DFT results

We ran r²SCAN on HfN3Zr2 (P-3m1) (+1.2% uniaxial deformation along [11-20]) and found that its cell volume per atom is 11.9 A^3/atom.

When a 2D sheet of lead(II) sulfide (PbS) (using the SnS cell parameters) is calculated with HSE06@PBE, the VBM depth below vacuum is 4.61 eV.

We ran GGA-PBE on a 2D sheet of sodium hexachloroniobate (NaNbCl6) and found that its E_vac − E_CBM is 5.30 eV.

We ran GGA-PBEsol on Fe7O8 (R-3m) (-1.5% uniaxial strain along [0001]) and found that its electronic DOS in a window of about ±0.4 eV centered on the Fermi energy is 0.780 states/eV per atom, its near-EF spin polarization is -15.12 %, its max. atomic spin moment ms is 3.561 Bohr magnetons, its energy difference ΔE with respect to the unstrained lattice is 1.072 meV per atom and its tension-positive uniaxial stress is -1.954 GPa.

We ran PET-OMat-S (machine-learned potential) on BCW (P-6m2) and found that its formation energy per atom is 0.62 eV per atom.

We ran WC+SOC on In2PSb (R-3m) and found that its electronic DOS g(EF) is 0.496 states/eV per atom.

When CoFe3NiPd (P4mm) is calculated with PET-OMat-S (machine-learned potential), the cell volume per atom is 12.3 A^3/atom.

Experimentally, Mg2GeO4 (spinel, Fd-3m) has an optical gap of 5.1 eV (film, spectroscopic ellipsometry). When magnesium orthogermanate (Mg2GeO4) (Fd-3m) is calculated with HSE, the calculated min. direct gap is 5.146 eV.

Experiment gives unstrained CuGaTe2 (chalcopyrite, I-42d) a = 6.013, c = 11.92 Å and a density of 5.99 g/cm³. We ran GGA-PBE on chalcopyrite copper gallium telluride (ε_biax = -0.8% in the (001) plane) and found that its lattice parameter a is 6.047 Å, its c is 12.27 Å, its mass density is 5.750 g/cc, its average nearest-neighbour interatomic distance is 2.609 Å, its minimum distance from Ga to its nearest neighbors is 2.679 Å and its d_max from Ga to its first coordination shell is 2.679 Å.

We ran PET-MAD-S 1.6 (machine-learned potential) on AgIn (R-3m) (ε_biax = +3% in the (0001) plane) and found that its energy difference ΔE with respect to the unstrained lattice is 7.126 meV per atom and its direction-averaged in-plane stress σip (positive for tension) is 1.885 GPa.

Measurements on ZnSe (zincblende, F-43m) find a density of 5.3 g/cm³ (300 K). When ZnSe (P4/nmm) is calculated with PBE+D3(BJ), the mass density is 5.604 g/cc, the average nearest-neighbour interatomic distance is 2.514 Å, the lattice parameter a is 4.065 Å, the c is 5.178 Å and the minimum distance from Zn to any other atom is 2.514 Å.

When MgCdAl4O8 (F-43m) is calculated with GGA-PBE (remark: doubtful), the directionally averaged hole effective mass (harmonic mean) is 1.062 m_e.

We ran PET-OMAD-S+D3(BJ) (machine-learned potential) on Ga5In2P7 (R3m) (+4.5% uniaxial deformation along [1-100]) and found that its cell volume per atom is 21.4 A^3/atom.

When Nb3Ta3Al2 (Pmm2) is calculated with r²SCAN, the formation energy per atom is -0.19 eV per atom.

When CN2NbZr2 (I4mm) is calculated with r²SCAN, the electronic DOS in a window of about ±0.2 eV centered on the Fermi energy is 0.296 states/eV per atom.

When HfO4Sn (Cmmm) (-0.5% uniaxial deformation along [001]) is calculated with PBE0@PBE, the calculated Eg is 4.67 eV.

We ran GGA-PBEsol on CaMgFeH6 (F-43m) and found that its shear modulus (VRH average) is 51.15 GPa, its VRH Young's modulus is 124.0 GPa, its second-order elastic constant C11 is 154.2 GPa, its second-order elastic constant C12 is 30.43 GPa and its second-order elastic constant C44 is 45.02 GPa.

Measurements on S (Fddd) find a volume of 25.76 Å³/atom (298 K, diffraction). We ran r2SCAN+D4 on sulfur (S) (P3_121) and found that its cell volume per atom is 25.3 A^3/atom.

We ran PBE+D3(BJ) on PtSe4Zr (C2/m) and found that its cell volume per atom is 22.6 A^3/atom.

We ran GGA-PBE on GeN8SiSn2Zn4 (P1) (ε_biax = -3% in the (001) plane) and found that its d_max from Zn to its first coordination shell is 2.131 Å and its strain perpendicular to the (001) plane is 2.503 %.

When orthorhombic zinc silicon nitride (Pna2_1) is calculated with r²SCAN, the me* is 0.34 m_e.

We ran GGA-PBE on SbAgSn2Al2 (P-6m2) and found that its lattice parameter a is 4.981 Å, its c is 6.438 Å, its mass density is 6.254 g/cc and its average nearest-neighbour interatomic distance is 2.920 Å.

We ran GGA-PBE on BaCuCoAs2 (I-4m2) (-3% biaxial strain in the (001) plane, other dimensions held) and found that its electronic DOS in a window of about ±0.2 eV centered on the Fermi energy is 0.816 states/eV per atom, its near-EF spin polarization is -18.84 %, its max. atomic spin moment ms is 0.622 Bohr magnetons, its energy difference ΔE with respect to the unstrained lattice is 18.79 meV per atom and its direction-averaged in-plane stress σip (positive for tension) is -5.078 GPa.

We ran r²SCAN on LiAsF6 (R-3) (-2% uniaxial strain along [11-20]) and found that its calculated min. direct gap is 5.899 eV.

We ran HSE on ZrTi3O8 (Cm) and found that its calculated min. direct gap is 4.531 eV.

We ran GGA-PBEsol on PtRu2 (Immm) and found that its cell volume per atom is 13.9 A^3/atom.

In the lab, NbN (phase not stated) shows a formation enthalpy of -59 kcal/mol (298 K). We ran SevenNet-l3i5 (machine-learned potential) on NbN (Fm-3m) and found that its formation energy per atom is -0.90 eV per atom.

We ran RPBE+D3 on AlGaP2 (P-4m2) and found that its cell volume per atom is 20.9 A^3/atom.

We ran LDA on CaCdCl4 (C2/m) and found that its me* is 0.44 m_e.

When a 2D sheet of Br3Cl3V2 is calculated with HSE, the max. atomic spin moment ms is 1.775 Bohr magnetons.

When L12 Ir3Nb is calculated with GGA-PBE, the electronic DOS in a window of about ±0.2 eV centered on the Fermi energy is 0.400 states/eV per atom, the mean Fermi speed is 5.933 10⁵ m/s, the shear modulus (VRH average) is 209.0 GPa, the VRH Young's modulus is 515.2 GPa, the second-order elastic constant C11 is 532.9 GPa and the second-order elastic constant C12 is 215.3 GPa.

We ran LDA on MoSi2Ti (Pmm2) and found that its formation energy per atom is -0.46 eV per atom.